PET-OMAD-S (machine-learned potential) run on CaB2SnO6 [R-3] finished: volume = 11 Å³ per atom; vs experiment: volume 10.96 Å³/atom (diffraction)
MACE-MPA-0 (machine-learned potential) run on Ti3Sr2BaO9 [P4/mmm] finished: volume = 13 Å³ per atom
PBE0 run on SnTiSe4 [I-4m2] (remark: doubtful: the step to a band edge, which was taken from another method's bands, may not hold here) finished: computed smallest direct gap = 1.475 eV
PET-MAD-S 1.6 (machine-learned potential) run on Nb2BiGe2Sb [P4mm] finished: bulk modulus = 109 GPa
optB88-vdW run on Zn2SeTe [R3m] finished: volume = 27 Å³ per atom
WC run on bcc Au finished: mean Fermi velocity = 13.90 10⁵ m/s, elastic constant C11 = 160.2 GPa, elastic constant C12 = 170.7 GPa, elastic constant C44 = 68.46 GPa
r2SCAN run on cuprite (Cu2O), +4.5% (001) biaxial strain (remark: doubtful; without LO-TO splitting) finished: highest zone-center phonon = 655 cm⁻¹; vs experiment: unstrained Cu2O (Pn-3m): highest zone-centre phonon 79 meV (Γ4- (Γ15-) mode)
PBEsol run on Mn6Fe3GeSi2 [P-3m1], -1.5% (0001) biaxial strain finished: magnetic moment = 0.5 μB per atom
PBEsol run on t-HfO2 finished: computed band gap = 4.6 eV; vs experiment: HfO2 (phase not stated): band gap 5.8 eV
LDA run on Mg2AuAg [Fm-3m], +1.5% biaxial strain in the (111) plane (remark: doubtful) finished: energy relative to the unstrained cell = 3.893 meV/atom
PBEsol run on W2CoTa [F-43m], +3% (001) biaxial strain (remark: not the ground state) finished: density = 16.41 g/cm³, mean distance to the nearest neighbour = 2.715 Å, shortest distance from W to its first shell of neighbours = 2.715 Å, longest distance from W to its first shell of neighbours = 2.715 Å, strain normal to the (001) plane = -3.085 %
LDA run on AlFe3Si [Pm-3m] (remark: doubtful) finished: density of states within about 0.2 eV of the Fermi level = 0.657 states/eV per atom, spin polarisation near the Fermi level = -20.68 %
LDA run on In2SbF [P-6m2], at 1 gigapascals (remark: doubtful) finished: density of states within about 0.2 eV of the Fermi level = 0.411 states/eV per atom
PBEsol run on Ge3Si3C [Cm], +1% axial strain in the [001] direction finished: volume = 18 Å³ per atom
PBE run on PtLi2Sb [F-43m] finished: volume = 16 Å³ per atom
PBEsol run on NbMoCSi [R3m], -1.2% biaxial strain in the (11-20) plane finished: computed band gap = 0.0 eV
rev-vdW-DF2 run on fluorite-type CoSi2 [Fm-3m] finished: lowest optical phonon at the zone centre (negative if imaginary) = 328.0 cm⁻¹
r2SCAN run on InTi [R-3m] finished: volume = 20 Å³ per atom
r2SCAN run on RbCd2AsSe [I-4m2] finished: formation energy = -0.6 eV per atom
PBEsol run on CdCu6Cl8 [Fm-3m] finished: computed band gap = 0.2 eV
CHGNet 0.3.0 (machine-learned potential) run on La2NiO4 [I4/mmm] finished: volume = 15 Å³ per atom; vs experiment: volume 13.61 Å³/atom (diffraction)
PW91 run on GaMn [P4/mmm], fixed TiGa cell finished: computed band gap = 0.0 eV
PBEsol run on MgSr [Pm-3m], at 4 gigapascals finished: volume = 31 Å³ per atom
r2SCAN run on Nb2O5 [Cmmm], -1% axial strain in the [001] direction finished: computed smallest direct gap = 2.687 eV; vs experiment: unstrained Nb2O5 (orthorhombic, Pbam): band gap 3.5 eV